First-principles data

[HSEsol] SrIn₂O₄ (Ama2, orthorhombic), +1.5% (001) biaxial strain, out-of-plane dimension fixed: calculated minimum direct band gap = 2.720 eV; vs measured: unstrained SrIn2O4 (orthorhombic, Pnma): band gap 3.67 eV (powder, diffuse reflectance)